At the r²SCAN level, tetragonal ordered In0.6Al0.4P in #119 (+2% biaxial strain parallel to (001)) shows a calculated energy gap of 1.62 eV. Experimentally, In0.6Al0.4P (alloy, P63mc) has a band gap of 2.23 eV (nanostructure, 300 K, photoluminescence).